DFT results

DFT (PBEsol) gives NbMo (space group Pm-3m) a density of 9.645 g/cm³, a mean distance to the nearest neighbour of 2.764 Å, a lattice constant a of 3.192 Å and a mean distance from the Mo site to its 12 nearest neighbours of 2.907 Å.
PET-MAD-S 1.6 (machine-learned potential) gives Sn4Ge2Se3Te3 (space group P2/m) (remark: without LO-TO splitting) a highest zone-center phonon of 157 cm⁻¹.
DFT (PBEsol) predicts that MgZnSn2O6 (space group Pm) (uniaxial strain ∥ [010]: +1%) has an electron effective mass of 0.15 electron masses.
DFT (PBE) gives MnFe7N2 (space group P4/mmm) a density of states within about 0.2 eV of the Fermi level of 0.970 states/eV per atom, a spin polarisation near the Fermi level of -42.67 % and a largest spin moment on one atom of 3.608 μB.
LAK gives WRe3 (space group P4/mmm) (remark: doubtful) a mean Fermi velocity of 7.343 10⁵ m/s.
Experimentally, unstrained GaAs (F-43m) has a density of 5.32 g/cm³ (semi-insulating). DFT (PBEsol) gives ZB gallium arsenide (under biaxial strain of -1% in the (110) plane) a density of 5.373 g/cm³, a mean distance to the nearest neighbour of 2.434 Å, a shortest distance from Ga to its first shell of neighbours of 2.434 Å, a longest distance from Ga to its first shell of neighbours of 2.445 Å and a strain normal to the (110) plane of 0.579 %.
GW (G0W0 from PBE) predicts that KNa2CuO2 (space group I4mm) has a calculated band gap of 3.35 eV.
DFT-LDA gives a 2D sheet of Hf3ZrSe4Te4 a work function of 5.03 eV.
When Cs3NbO8 (I-42m) is measured, a = 7.395 Å (powder X-ray diffraction). DFT (PBE) gives Cs3NbO8 (space group I-42m) a density of 4.266 g/cm³, a mean distance to the nearest neighbour of 1.932 Å, a lattice constant a of 7.516 Å, a lattice constant c of 8.538 Å and a mean distance from the Cs site to its first shell of neighbours of 3.098 Å.
PET-OMat-S (machine-learned potential) predicts that ScTaO4 (space group I-4m2) has a volume of 13.5 Å³ per atom.
r2SCAN meta-GGA predicts that WNbSi4 (space group Cmme) has a formation energy of -0.37 eV per atom.
DFT (PBEsol) predicts that CdSn3O4 (space group Pmm2) (remark: doubtful: it includes the strain energy of another functional's geometry) has a formation energy of -1.21 eV per atom.
DFT (PBE) predicts that FeCoB2 (space group P2_1/m) has a magnetic moment of 0.25 μB per atom.
vdW-DF-cx gives Hf2ZrS6 (space group R-3) (+2% biaxial strain parallel to (0001), zero out-of-plane strain) a lowest optical phonon at the zone centre (negative if imaginary) of 53.25 cm⁻¹.
PBE0@PBE predicts that ZnSnF6 (zinc hexafluorostannate) (space group Pm) (under biaxial strain of -1.5% in the (100) plane) has a calculated band gap of 4.81 eV.
DFT (PBE) gives Cd3Mg3SSe5 (space group P3m1) a lowest optical phonon at the zone centre (negative if imaginary) of 25.00 cm⁻¹.
PBE0@PBE predicts that a 2D sheet of SrPbPBr (remark: doubtful) has an ionization energy of 6.83 eV.
DFT (PBE) gives Mg4SSeTe2 (space group P3m1) (remark: without LO-TO splitting) a highest zone-center phonon of 349 cm⁻¹.
DFT (PBEsol) gives AlBO3 (space group R-3c) (on the lattice of CrBO3) a lowest optical phonon at the zone centre (negative if imaginary) of 279.7 cm⁻¹.
DFT (PBEsol) gives Nb2MoVO8 (space group Pm) (-2% uniaxial strain along [100]) a volume of 11.0 Å³ per atom.
r2SCAN meta-GGA gives Ga6P3As2Sb (space group P1) an electron effective mass of 0.08 electron masses.
DFT (PBEsol) gives SnHfO4 (space group Pnc2) (keeping the SnGeO4 lattice) a mean distance to the nearest neighbour of 1.961 Å and a mean distance from the Hf site to its 6 nearest neighbours of 2.029 Å.
Stillinger-Weber (force field) predicts that cubic zinc sulfide (under biaxial strain of +1% in the (111) plane) has a lowest optical phonon at the zone centre (negative if imaginary) of 467.4 cm⁻¹.
LAK gives Pb5SSe2Te2 (space group R3m) (under biaxial strain of +1.2% in the (0001) plane) a hole mass (harmonic mean over directions) of 0.141 m_e.